{"formula": "AuRbF4", "sg": "P4/mmm, tetragonal", "case": "at 10 GPa", "expt.": "AuRbF4 (I4/mcm) at ambient pressure: volume 18.86 Å³/atom (diffraction)", "xc": "MACE-MPA-0 (machine-learned potential)", "V/N [A^3/atom]": 17}
{"formula": "SrLa2TiO6", "sg": "R-3", "xc": "r2SCAN", "mh* (harmonic average over directions) [m₀]": 1.568, "Voigt–Reuss–Hill shear modulus [GPa]": 48.15, "aggregate Young's modulus Y (VRH) [GPa]": 126.0, "elastic constant C11 [GPa]": 223.7, "elastic constant C12 [GPa]": 94.75}
{"formula": "MnHg4Se4Te", "sg": "I-4, tetragonal", "xc": "LDA", "formation energy [eV per atom]": -0.1}
{"formula": "Sc2Sr2O5", "sg": "P4/mmm, tetragonal", "case": "-2.25% biaxial strain in the (100) plane, other dimensions held", "xc": "PBEsol", "elastic strain energy [meV atom⁻¹]": 11.73, "mean biaxial stress (tension positive) [GPa]": -6.004}